Computed values

* SnO2 in P42/nmc: DFT-PBEsol atomic volume 11.6 Å³ per atom; vs observed: SnO2 (P42/mnm): volume = 11.91 Å³/atom (diffraction)
* Au2PbP2 in Cmcm, #63: PET-MAD-S 1.6 (machine-learned potential) atomic volume 21.2 Å³ per atom; vs observed: volume = 20.64 Å³/atom (diffraction)